Simulation summary

TaMn2Ga [P4/mmm], +3.6% biaxial strain in the (001) plane by DFT (r2SCAN) (remark: doubtful) -> volume 14 Å³/atom
AlAgF6 [R-3] by AM05 -> volume 12 Å³/atom
HfNbCSn [P-3m1] by DFT (r2SCAN) -> volume 17 Å³/atom
Au2InGa2 [P63/mmc], +2% uniaxial strain along [0001] by rev-vdW-DF2 -> volume 21 Å³/atom
Sn2Pb3Se2Te3 [Imm2] by PET-OMAD-S (machine-learned potential) -> volume 31 Å³/atom
Ba3Nb2TiO9 [P-3m1], at 20 gigapascals by PET-OMAD-S (machine-learned potential) -> volume 12 Å³/atom
SrTiO3 [I4/m] by DFT-PBEsol -> volume 14 Å³/atom [experiment: SrTiO3 (Pm-3m): volume 11.85 Å³/atom (diffraction)]
AuCu [Pm-3m] by CHGNet 0.3.0 (machine-learned potential) -> volume 15 Å³/atom [experiment: AuCu (P4/mmm): volume 14.39 Å³/atom (diffraction)]
NaAg2PS4 [I-42m] by PET-OMat-S (machine-learned potential) -> volume 23 Å³/atom
UFeSe3 [Cmcm] by DFT-PBEsol -> volume 18 Å³/atom
VSnS3Se [Ima2] by PET-OMat-S (machine-learned potential) -> volume 23 Å³/atom
VCu3 [P63/mmc] by hybrid DFT (HSE06) (remark: not the ground state) -> volume 13 Å³/atom
C10H4Cl5NO2S [P-1], uniaxially strained by -2% along [001] by rev-vdW-DF2 -> volume 15 Å³/atom [experiment: unstrained C10H4Cl5NO2S (P-1): volume 15.86 Å³/atom (294 K, diffraction)]
chalcopyrite CdGeP2, under biaxial strain of +2.4% in the (110) plane by LAK -> volume 24 Å³/atom [experiment: unstrained CdGeP2 (I-42d): volume 22.15 Å³/atom (diffraction)]
Zn2SSe [P3m1] by DFT-PBEsol -> volume 21 Å³/atom
Al3GaS4Te2 [Cm] by DFT (r2SCAN) -> volume 26 Å³/atom
Cs2AuBi [Cmcm], under biaxial strain of -1.5% in the (100) plane by hybrid DFT (HSE06) -> volume 44 Å³/atom
AsNS2F6 [C2/m], at 8 gigapascals by HSE06+D3 -> volume 13 Å³/atom
WAu4 [I4/m], uniaxially strained by +2% along [100] by PET-MAD-S 1.6 (machine-learned potential) -> volume 17 Å³/atom
In3S4 [Fd-3m] by DFT (r2SCAN) -> volume 24 Å³/atom [experiment: volume 22.02 Å³/atom (diffraction)]
Na2Li2TiS2O2 [C2/m] by MACE-MPA-0 (machine-learned potential) -> volume 14 Å³/atom
Sc2TaCo [Imm2] by DFT (r2SCAN) -> volume 18 Å³/atom
Y2Cu4As5 [I4/mmm] by r2SCAN+SOC -> volume 18 Å³/atom
SiP [Pnnm], at 8 gigapascals by DFT (r2SCAN) -> volume 16 Å³/atom [experiment: SiP (Cmc21) at ambient pressure: volume 20.64 Å³/atom (293 K, diffraction)]
MnFeGe [Pmmn], under biaxial strain of +1.6% in the (001) plane by DFT-PBEsol -> volume 13 Å³/atom
C10H10Cl4N2Pt [C2/m], at 1 gigapascals by rVV10 -> volume 11 Å³/atom [experiment: C10H10Cl4N2Pt (C2/m) at ambient pressure: volume 11.74 Å³/atom (173 K, diffraction)]
Sc4SbS2 [Cmcm], -4.5% biaxial strain in the (001) plane by hybrid DFT (HSE06) -> volume 19 Å³/atom
C2H6N10O2 [P-1], under biaxial strain of -1% in the (001) plane by rVV10 -> volume 9 Å³/atom [experiment: unstrained C2H6N10O2 (P-1): volume 8.73 Å³/atom (153 K, diffraction)]
AgAuNiSn [P3m1], at 10 GPa by hybrid DFT (HSE06) -> volume 16 Å³/atom
Pd2NiSi4 [R-3m] by DFT (r2SCAN) -> volume 15 Å³/atom
Fe6IrSi [R-3m] by DFT-PBEsol -> volume 11 Å³/atom
CdNb2O6 [C2/m] by DFT (r2SCAN) -> volume 13 Å³/atom